Computed values

| compound | symmetry | case | method | theoretical band gap [eV] | experiment |
|---|---|---|---|---|---|
| SnGe₂Si₃N₈ | Pm, no. 6 | +2% uniaxial strain parallel to [001] | DFT (PBE) | 2.23 | - |
| InBN2 | P-6m2 | on the lattice of GaBN2 | DFT-LDA | 0.00 | - |
| MoSSe | P-6m2, no. 187 | - | GLLB-SC | 0.95 | MoSSe (P3m1): optical gap 1.78 eV (film, 1 layer, 0 K, photoluminescence of the neutral exciton) |
| LiCuClBr | R3m, no. 160 | - | DFT (PBE) | 1.39 | - |
| rhombohedral perovskite LaAlO₃ | - | under biaxial strain of -2% in the (0001) plane | DFT (PBEsol) | 3.75 | unstrained LaAlO3 (R-3c): band gap 5.6 eV (single crystal, optical measurement) |
| CdZn3S2Te2 | P-4m2 | - | HSE06@PBE | 1.58 | - |
| TiBiFe2O6 | R3 | +4.5% biaxial strain in the (0001) plane | DFT (PBE) | 0.00 | - |
| ZnSiO₃ | R-3, no. 148 | in the ZnGeO₃ lattice | DFT (r2SCAN) | 3.19 | - |
| MoWO5 | I4mm | on the lattice of HfWO5 | DFT (PBEsol) | 0.00 | - |
| Y₂CdSe₄ | P3m1, no. 156 | external pressure of 1.5 GPa | DFT (PBEsol) | 0.31 | - |
| LiInS₂ | P3m1, no. 156 | - | hybrid DFT (HSE06) | 1.55 | LiInS2 (orthorhombic wurtzite-type (beta-NaFeO2 type), Pna21): band gap 3.72 eV (single crystal, 80 K, optical absorption edge) |
| Sc₄AlN₅ | R-3m, no. 166 | - | DFT (r2SCAN) | 0.51 | - |